DFT results

crystal	symmetry	system	theory	calculated band gap [eV]	expt.
2H-CuInO2	P63/mmc	-3% biaxial strain in the (0001) plane	HSEsol	1.71	-
3C-SiC	F-43m	-	HSE06 hybrid DFT	2.26	band gap 2.2 eV (β (cubic, diamond-type))
TiZrHfPb<sub>3</sub>O<sub>9</sub>	No. 156	+2% isotropic strain within the (0001) plane	GGA-PBE	2.72	-
NbVLi<sub>2</sub>O<sub>6</sub>	No. 38	-	r2SCAN0	4.87	-
Al4PAs3	Pmm2	-	HSE06@PBE	1.97	-
NbBiLi<sub>2</sub>O<sub>6</sub>	No. 146	-	PBEsol0	3.38	-
rock-salt SrS	Fm-3m	-	PBE0	4.73	band gap 4.3 eV (face-centred cubic)
CsCdBr3	P63/mmc	+2% uniaxial strain along [11-20]	PBE+D3(BJ)	2.91	unstrained CsCdBr3 (P63/mmc): optical gap 4.1 eV (experimental value quoted from earlier work)
GeSiO4	Cmmm	-	LDA+U	2.93	-
Te<sub>2</sub>MoO<sub>9</sub>	No. 65	-	HSE06@PBE	1.87	-
ordered Sr<sub>0.5</sub>Ca<sub>0.5</sub>NbO<sub>3</sub>	No. 44	-	r2SCAN+rVV10	0.00	-
NiCo<sub>4</sub>Ge<sub>10</sub>	No. 139	with the lattice vectors of Co<sub>4</sub>NiSi<sub>10</sub>	GGA-PBE	0.00	-
Al<sub>2</sub>GaP<sub>3</sub>	No. 9	+1.2% isotropic strain within the (010) plane	HSE06@PBE	2.29	-
ZrSiS	No. 129	+1.6% isotropic strain within the (110) plane	RPBE	0.00	unstrained ZrSiS (tetragonal layered, P4/nmm): band gap 0 eV (metallic, no gap)
CoMn<sub>3</sub>Ge<sub>4</sub>	No. 146	at 4 GPa	GGA-PBE	0.00	-
TlCsClBr	No. 99	-	GGA-PBE	2.99	-